Calculated properties

r²SCAN run on HgMgTe4Zn2 (Aem2) finished: electron effective mass = 0.11 electron masses
PBEsol run on wurtzite SZn (P63mc), strained +3.6% in shear between [1-100] and [11-20] finished: electron effective mass = 0.17 electron masses; vs experiment: unstrained SZn (P63mc): electron mass = 0.28 m_e (experimental value quoted from Madelung's 1992 compilation)